formula; symmetry; case; experiment; method; remark; highest zone-center phonon frequency [cm⁻¹]
Zn4Mg3STe6; R3m; -; -; MACE-MPA-0 (machine-learned potential); without LO-TO splitting; 279
TaRh3Co3Al; Amm2; -; -; DFT (PBEsol); without LO-TO splitting; 323
intermetallic Mg2PdAl; P6_3/mmc; -; -; EAM (force field); without LO-TO splitting; 304
CBr2OS; P2_1/c; -; -; rVV10; without LO-TO splitting; 1753
Bi2CuAgO2S2; P-4m2; -; -; rev-vdW-DF2; without LO-TO splitting; 426
Ba4SnH10; I4/m; -; -; PET-MAD-S 1.6 (machine-learned potential); without LO-TO splitting; 961
intermetallic Au5In; R32; -; -; PET-OMat-S (machine-learned potential); without LO-TO splitting; 138
CaTiBr5; C2/c; -; -; SevenNet-0 (machine-learned potential); without LO-TO splitting; 237
C3H9Br2IS; C2/c; at 2 GPa; -; DFT (PBEsol); without LO-TO splitting; 3095
intermetallic TiIrCoPt; F-43m; -; -; MACE-MPA-0 (machine-learned potential); without LO-TO splitting; 158
SrNi2O3; Cmmm; -; -; PET-OMat-S (machine-learned potential); without LO-TO splitting; 597
SiGe; P-6m2; +1.5% biaxial strain in the (10-10) plane, other dimensions held; Si0.5Ge0.5 (diamond-type random alloy, Fd-3m): highest zone-centre phonon 490 cm⁻¹ (film, 300 K, Raman scattering); DFT (PBEsol); without LO-TO splitting; 442
intermetallic TaNbSn4; I422; -; -; SevenNet-l3i5 (machine-learned potential); without LO-TO splitting; 183
Mg2TaN3; Cmce; -; -; PET-OMat-S (machine-learned potential); without LO-TO splitting; 933
intermetallic Hf3Ti3Ni4Zn2; I4mm; ordered I4mm structure with 78% unlike-atom pairs; -; PET-OMat-S (machine-learned potential); without LO-TO splitting; 243
K2SCl4I2; I4/mmm; -; -; PET-OMat-S (machine-learned potential); without LO-TO splitting; 314